Simulation summary

Crystal; Symmetry; System; Method; Result; experimental value
triclinic hafnium titanate; P-1, no. 2; -; r²SCANh; enthalpy of formation -3.6 eV per atom; HfTiO4 (orthorhombic alpha-PbO2 type, disordered, Pbcn): formation enthalpy -2034 kJ/mol (powder, 298 K, oxide-melt solution calorimetry with tabulated oxide enthalpies)
tetragonal CuMnS2(213); I-42d, no. 122; -; DFT (r2SCAN); γ_surf 0.6 J/m^2; -
Zr2BS MAX phase; -; spin-orbit: if heavy; DFT (r2SCAN); "phonon-limited resistivity at 300 K along the most conductive direction (r2SCAN, with any spin-orbit correction) 19.62 micro-ohm cm; resistivity along the most resistive direction divided by that along the least resistive (r²SCAN, any spin-orbit correction included) 7.99; phonon-limited electrical resistivity at 77 K from the Ziman formula 2.78 micro-ohm cm; (1/ρ)(dρ/dT) of the phonon-limited resistivity at 300 K in r2SCAN with any SOC correction 0.423 % per K; electron Drude lifetime τ_D at T = 300 K from r2SCAN, with spin–orbit correction if any 10.7 fs; plasma frequency ω_p (r²SCAN, with any spin-orbit correction) 4.07 eV"; -
As2O2S; P1; -; r²SCAN+rVV10 with the gap of HSE06, with independent particles; "film extinction coefficient at 193 nm 1.28; film refractive index at 193 nm 2.29"; -